Q: What does PBEsol give for Mg2Cd2ZnS5 (Imm2)?
A: The average volume per atom is 22.7 Å^3/atom.

Task: estimate the PET-OMat-S (machine-learned potential) result for CaCu4In (F-43m) (-1.5% uniaxial deformation along [001]).
Answer: average volume per atom 15.8 Å^3/atom

Q: What does LDA give for Ti2V2Au (I4/mmm)?
A: The average volume per atom is 14.5 Å^3/atom.

Q: What does SCAN+rVV10 give for rock-salt barium telluride (Fm-3m)?
A: The average volume per atom is 43.4 Å^3/atom.
As measured, it has a volume of 42.62 Å³/atom (diffraction).

Q: What does LDA give for Mg2ZrZn6 (P6/mmm)?
A: The average volume per atom is 15.7 Å^3/atom.

Q: What does HSE06 give for La3YO8 (Cm)?
A: The average volume per atom is 14.7 Å^3/atom.

Q: What does PBEsol give for VRu5 (Cmmm)?
A: The average volume per atom is 13.3 Å^3/atom.

Task: estimate the HSE06 result for Mg4STe2Se (Pm).
Answer: average volume per atom 28.8 Å^3/atom

Q: What does rVV10 give for YFI2 (P6_3/mmc) (biaxially strained by -1.5% in the (11-20) plane)?
A: The average volume per atom is 27.8 Å^3/atom.

Task: estimate the r2SCAN result for Be2SeS (Cmmm).
Answer: average volume per atom 16.5 Å^3/atom

Task: estimate the PET-OMAD-S (machine-learned potential) result for B1 indium nitride (+1% uniaxial deformation along [111]).
Answer: average volume per atom 12.7 Å^3/atom
In experiments on unstrained InN (P63mc), the volume is 15.39 Å³/atom (diffraction).

Task: estimate the PET-OMat-S (machine-learned potential) result for Fe3Al2Si (P-3m1).
Answer: average volume per atom 11.3 Å^3/atom

Q: What does SevenNet-0 (machine-learned potential) give for Ta2PtAl3 (P3m1) (remark: doubtful: it relaxed to a cell whose proportions differ from the given one's by over 8%)?
A: The average volume per atom is 17.0 Å^3/atom.

Q: What does HSE06 give for cubic barium titanate (Pm-3m)?
A: The average volume per atom is 12.6 Å^3/atom.
Measurements on it find a volume of 13.61 Å³/atom (diffraction).

Q: What does PBEsol give for Ba3Sb2O8 (R-3m)?
A: The average volume per atom is 17.2 Å^3/atom.

Task: estimate the SevenNet-l3i5 (machine-learned potential) result for CdZn4Se4Te (R3m) (biaxially strained by -0.8% in the (11-20) plane).
Answer: average volume per atom 25.6 Å^3/atom

Task: estimate the SevenNet-l3i5+D3(BJ) (machine-learned potential) result for ZrVBr6 (P-31m) (at 4.5 GPa).
Answer: average volume per atom 24.8 Å^3/atom

Q: What does HSE12s+SOC give for BaPtZnIn (R3m) (+0.75% uniaxial deformation along [0001])?
A: The average volume per atom is 27.1 Å^3/atom.

Q: What does PET-OMat-S (machine-learned potential) give for ZrV4Mo3 (P4/mmm)?
A: The average volume per atom is 15.3 Å^3/atom.

Q: What does HSE06 give for Hf2GeN (P6_3/mmc) (biaxially strained by -2.4% in the (0001) plane)?
A: The average volume per atom is 14.8 Å^3/atom.

Q: What does PBEsol give for VNi5 (P-1)?
A: The average volume per atom is 10.6 Å^3/atom.

Q: What does LDA give for TiS2 (P42/mnm)?
A: The average volume per atom is 18.4 Å^3/atom.
Experiment gives TiS2 (C2/m) a volume of 39.12 Å³/atom (diffraction).

Q: What does PET-OMAD-S (machine-learned potential) give for nickel monoaluminide (P2_13)?
A: The average volume per atom is 12.0 Å^3/atom.
When NiAl (Pm-3m) is measured, the volume is 11.96 Å³/atom (diffraction).

Q: What does PBEsol give for SnPb3Se3Te (R3m)?
A: The average volume per atom is 31.5 Å^3/atom.